Calculations on Fe₂Ni in Fd3̄m, cubic with PBE yield a volume of 12 Å³ per atom.

Calculations on Pb₂HfSnO₆ in Pmm2, orthorhombic (-1% biaxial strain parallel to (010)) with PBE yield a volume of 14 Å³ per atom.

Calculations on Hg₃Zn₂S₃Se₂ in Cm, monoclinic with r2SCAN yield a volume of 25 Å³ per atom.

Calculations on alpha-Ge₃N₄ (-1.5% biaxial strain parallel to (112̄0)) with CHGNet 0.3.0 (machine-learned potential) yield a volume of 13 Å³ per atom.

Calculations on Ni₅Au₃ in I4/mmm, tetragonal (-3% biaxial strain parallel to (110)) with SevenNet-0 (machine-learned potential) yield a volume of 13 Å³ per atom.

With PET-OMAD-S (machine-learned potential), we obtain for Mo₂GaC MAX phase in P6₃/mmc, hexagonal (+1.2% biaxial strain parallel to (0001)) a volume of 13 Å³ per atom.

With CHGNet 0.3.0+D3(BJ) (machine-learned potential), we obtain for Ba₃In₂O₆ in I4/mmm, tetragonal a volume of 18 Å³ per atom. Experiment gives it a volume of 17.29 Å³/atom (diffraction).

With r2SCAN, we obtain for fluorite-type Al₂Cu a volume of 16 Å³ per atom. As measured, Al2Cu (I4/mcm) has a volume of 14.96 Å³/atom (diffraction).

With PW91, we obtain for rock-salt SnSe in Fm-3m a volume of 28 Å³ per atom. Measurements on it find a volume of 27.27 Å³/atom (diffraction).

Calculations on YAgSe₂ in P2₁2₁2₁, orthorhombic with PET-OMat-S+D3(BJ) (machine-learned potential) yield a volume of 24 Å³ per atom.

With MS2, we obtain for B2 TiRu in Pm3̄m, cubic a volume of 14 Å³ per atom. In the lab, it shows a volume of 14.47 Å³/atom (diffraction).

With vdW-DF, we obtain for diamond-cubic Ge in Fd3̄m, cubic a volume of 26 Å³ per atom. When Ge (Fd-3m) is measured, the volume is 22.63 Å³/atom (298 K, diffraction).

Calculations on Cs₂PbSnCl₆ in P4/m, tetragonal with PBEsol yield a volume of 34 Å³ per atom.

Calculations on Li₃Al₂ in R3̄m, rhombohedral (+1.2% biaxial strain parallel to (112̄0)) with PBE yield a volume of 16 Å³ per atom.

With PET-OMAD-S (machine-learned potential), we obtain for Ta2WMoSi8 in Cmm2 a volume of 14 Å³ per atom.

Calculations on PtAu in R3̄m, rhombohedral with LDA yield a volume of 16 Å³ per atom.